Benchmark for RbHfF5 (P21/c)

Volume. Experiment gives 14.90 Å³/atom (diffraction). Calculations give 14.61 Å³/atom with r²SCAN+rVV10.